DFT results

When MgAl2S4 (I-4) is calculated with hybrid DFT (HSE06), the computed least direct gap is 4.52 eV. As measured, MgAl2S4 (Pnma) has a band gap of 4.14 eV (single crystal, 300 K, optical energy gap).
We ran hybrid DFT (HSE06) on B2 Ba1 Se4 (Cccm, #66) and found that its computed least direct gap is 2.67 eV and its computed band gap with spin-orbit coupling is 2.39 eV.